DFT results

* D022 NbAl3 (space group I4/mmm): B3LYP lattice constant a 3.853 Å, lattice constant c 8.673 Å; vs measured: a = 3.845, c = 8.601 Å (diffraction)
* cobalt boride (Co2B) (space group I4/mcm): r2SCAN meta-GGA lattice constant a 4.927 Å, lattice constant c 4.268 Å; vs measured: a = 5.016, c = 4.221 Å (C16 type)
* half-Heusler HoNiSb: DFT-LDA lattice constant a 6.171 Å; vs measured: a = 6.262 Å (MgAgAs type (half-Heusler))
* Heusler Rh2CuSn (space group Fm-3m): DFT (PBE) lattice constant a 6.216 Å; vs measured: a = 6.146 Å (Heusler)